Simulation summary

MnZnTe2 (P-4m2), -1.5% biaxial strain in the (001) plane
functional: DFT-PBEsol
magnetic moment: 0.00 μB per atom

NaLaMn2O6 (P4/mmm), +0.8% uniaxial strain along [110]
functional: DFT-PBEsol
remark: not the ground state
magnetic moment: 0.60 μB per atom

MgAgAs-type ErNiSb, -2.25% biaxial strain in the (001) plane, other dimensions held
functional: DFT (LDA)
magnetic moment: 0.93 μB per atom

kagome LuMn6Sn6 (P6/mmm)
functional: RPBE
magnetic moment: 1.03 μB per atom

Mn3AuZn2 (Cmmm), +1.6% uniaxial strain along [001]
functional: RPBE
magnetic moment: 1.66 μB per atom

gamma′-Fe4C, -1.5% uniaxial strain along [111]
functional: DFT-PBE
magnetic moment: 1.63 μB per atom

CaMnO3 (Pm-3m), at 2.5 GPa
functional: DFT-PBE
magnetic moment: 0.00 μB per atom

FeCoB (Ima2), +1.5% biaxial strain in the (001) plane
functional: DFT (LDA)
magnetic moment: 0.90 μB per atom

Fe2Co2Pd (I4mm), +2.25% biaxial strain in the (100) plane, other dimensions held
functional: DFT (LDA)
magnetic moment: 1.76 μB per atom

β-MnO2 (P42/mnm), +6.75% shear strain between [100] and [001]
functional: SCAN
magnetic moment: 0.00 μB per atom

FeCoAl2As2 (R-3m)
functional: DFT-PBE
magnetic moment: 0.06 μB per atom

cementite-type tricobalt carbide, -1.2% uniaxial strain along [100]
functional: DFT-PBEsol
magnetic moment: 0.70 μB per atom

SmPtSi3 (I4mm), -1.5% biaxial strain in the (001) plane
functional: DFT-PBE
magnetic moment: 1.13 μB per atom

VPt2S3Se3 (P3m1)
functional: DFT (LDA)
magnetic moment: 0.13 μB per atom

VPtS4 (P2/m)
functional: LAK
magnetic moment: 0.18 μB per atom

Pr2O3 (praseodymium sesquioxide) (P-3m1)
functional: HSE03
magnetic moment: 0.80 μB per atom

Fe2CoPt (Pmmm)
functional: DFT-PBEsol
magnetic moment: 1.81 μB per atom

cubic perovskite strontium manganese trioxide
functional: r²SCAN+rVV10
magnetic moment: 0.00 μB per atom

RbMg3MnF9 (P-6c2)
functional: PBE+U
magnetic moment: 0.36 μB per atom

SrCaMn2O5 (Pmmm)
functional: r²SCAN+rVV10
magnetic moment: 0.77 μB per atom

V5BSi3 (P63/mcm)
functional: DFT-PBE
magnetic moment: 0.00 μB per atom

Mn3Fe3Ga2 (C2/m), +1.6% biaxial strain in the (010) plane
functional: optB86b-vdW
magnetic moment: 1.23 μB per atom

YMn2Ge2C (P4/mmm), spins alternating (001) planes
functional: DFT-r2SCAN
magnetic moment: 0.00 μB per atom

Ru2Co3Al5 (P-6m2)
functional: DFT-PBEsol
magnetic moment: 0.17 μB per atom

Sr3FeV2O9 (P-3m1)
functional: PBE+U
magnetic moment: 0.27 μB per atom

Fe9PtSn2 (Cmmm), +3.6% uniaxial strain along [100], other dimensions held
functional: DFT-PBEsol
magnetic moment: 1.82 μB per atom

CoNi (R-3m)
functional: DFT-PBEsol
magnetic moment: 1.12 μB per atom
experiment: Co0.5Ni0.5 (alloy, Fm-3m): saturation moment per atom = 1.14 μB

Li2MgMn3O8 (R-3m), -1.2% uniaxial strain along [0001]
functional: DFT-PBEsol
magnetic moment: 0.64 μB per atom
experiment: Li2MgMn3O8 (P4332): net moment = 0.643 μB/atom (roughly, at 1.8 K, by magnetisation measurements, on a polycrystal)

Sr2RuSnO6 (P4/mmm)
functional: DFT-r2SCAN
remark: doubtful
magnetic moment: 0.21 μB per atom

La3MnO6 (Cmc2_1)
functional: DFT-r2SCAN
magnetic moment: 0.40 μB per atom

Nb2TiVO8 (Pmmm)
functional: DFT (LDA)
magnetic moment: 0.18 μB per atom

VReS2Se2 (P3m1)
functional: DFT (LDA)
magnetic moment: 0.00 μB per atom